Calculated properties

SCAN gives the neutral V_{Ta} defect in Ir2TaMg in P4/mmm (relative to the pure elements, supercell of 32 atoms) (remark: doubtful: it includes the strain energy of another functional's geometry) an energy of formation of 2.70 eV. SevenNet-0 (machine-learned potential) gives the (11-20) surface plane of PbSrSe2 in R-3m (6.5 Å thick film) an E_surf of 0.55 J/m^2. r2SCAN meta-GGA gives a neutral Ru interstitial in Fr2RuF6 in P-3m1 (27-atom cell, from the pure elements) (remark: doubtful: the reference from which the result counts may be unsound) an energy of formation of 4.32 eV. r2SCAN+D3(BJ) predicts that a 2D sheet of TiHf3S5Se3 in Cm (layer number N = 1) has a reciprocal of the direction-averaged inverse hole effective mass of 0.318 m0. BEEF-vdW predicts that Cr3W3B8 in P-1 has a net spin moment of 0.07 Bohr magnetons per atom. r2SCAN meta-GGA predicts that Ti3CN2 in P2_1/m has a DOS near E_F (about ±0.4 eV) of 0.350 states/eV per atom. r2SCAN meta-GGA predicts that the (110) surface of CdTe in Pbca (9.0 Å film) has an E_surf of 0.31 J/m^2. r2SCAN meta-GGA predicts that the Cd_{Cu} defect in rhombohedral CuScO2 (substituted fraction x = 1/7) has an a of 3.205 Å, a c lattice constant of 17.41 Å, an average bond length at the dopant site (2 nearest neighbors) of 2.178 Å and a relative variation of the volume per atom of 1.578 %. HSE06 hybrid DFT predicts that Mo3BaTe3 in P6_3/m (remark: doubtful: it includes the strain energy of another functional's geometry) has a formation enthalpy of -0.72 eV per atom. HSE06 hybrid DFT gives InGaSbBi in I2_12_12_1 (remark: doubtful: it includes the strain energy of another functional's geometry) a ΔE_mix vs. I-42d In2SbBi and I-42d Ga2SbBi of 15.32 meV per atom. PET-OMAD-S (machine-learned potential) predicts that a neutral Bi-on-Ag antisite in PtAgBi6 in R-3 (32-atom cell, from the pure elements) has an energy of formation of 0.16 eV. HSE06 hybrid DFT predicts that the (10-10) surface plane of Zr2Ge in P-62m (19.2 Å thick film) has a DOS near E_F (about ±0.2 eV) of 0.529 states/eV per atom. HSE06 hybrid DFT predicts that palmierite-type Mo2PbK2O8 has a volume per atom of 17.1 Å³/atom. DFT (PBEsol) predicts that BiPtHf6 in Pm-3 has a DOS near E_F (about ±0.4 eV) of 0.845 states/eV per atom. HISS predicts that a slab model of the (110) surface of PtTi (≈8-Å-thick layer) has a calculated VBM–CBM gap of 0.00 eV. r2SCAN meta-GGA gives the (010) surface plane of Nb7Ta2 in C2/m (7.0 Å thick film) an E_surf of 2.31 J/m^2. PET-MAD-S 1.6 (machine-learned potential) gives Ta7ZrC4 in P3m1 a volume per atom of 14.1 Å³/atom. r2SCAN meta-GGA gives a neutral Ga-on-La antisite (6-fold site) in La5Ga2Sn in I4/mcm (32-atom cell, from the pure elements) an energy of formation of 0.08 eV. r2SCAN meta-GGA gives B-Nb2O5 a volume per atom of 12.1 Å³/atom. Measurements on it find a volume of 11.91 Å³/atom (diffraction). r2SCAN meta-GGA gives the (001) surface of RbI3 in Pnma (14.7 Å film) a VBM depth below vacuum of 6.33 eV. v2-sregTM gives TaHf2Se6 in R-3 a calculated VBM–CBM gap of 0.00 eV. DFT-LDA gives the (001) surface plane of BiInAg in Immm (5.9 Å thick film) a DOS near E_F (about ±0.2 eV) of 0.823 states/eV per atom. SG4 gives the neutral Ga_{Pd} defect (site 5 of 5) in GaPd14V in P4/mmm (relative to the pure elements, supercell of 32 atoms) (remark: doubtful: it includes the strain energy of another functional's geometry) an energy of formation of -1.70 eV. DFT (PBEsol) predicts that cubic RbPbBr3 in Pm-3m has a CBM effective mass of 0.19 m0. WC gives Lu substituting for Sc in ScIrRh6 in Fm-3m (1 in 4) a DOS near E_F (about ±0.4 eV) of 0.939 states/eV per atom. DFT-LDA gives CaCu2O3 in Pmmn a DOS near E_F (about ±0.4 eV) of 0.306 states/eV per atom. DFT (PBEsol) gives Co2Ta9S6 in P-62m a DOS near E_F (about ±0.4 eV) of 0.517 states/eV per atom. r2SCAN meta-GGA gives Ir4La2AsP3 in P-4m2 an a of 4.221 Å and a c lattice constant of 9.760 Å. rMS-RPBEl gives In2Al2NP3 in P3m1 a calculated energy gap between occupied and unoccupied states of 0.000 eV. r2SCAN meta-GGA gives the neutral V_{In} defect (4-fold site) in Sn2PdAu3In3 in P3m1 (36-atom host supercell) a DOS near E_F (about ±0.4 eV) of 0.358 states/eV per atom. DFT (PBEsol) gives the neutral Al_{Sc} defect (site 2 of 2) in Al2InSc3N6 in P-3m1 (relative to the pure elements, supercell of 48 atoms) an energy of formation of 1.88 eV. r2SCAN meta-GGA predicts that the Hf_{Nb} defect in cubic Laves phase Cr2Nb (substituted fraction x = 1/8) has an a of 6.930 Å, an average bond length at the dopant site (16 nearest neighbors) of 2.913 Å and a relative variation of the volume per atom of 0.734 %.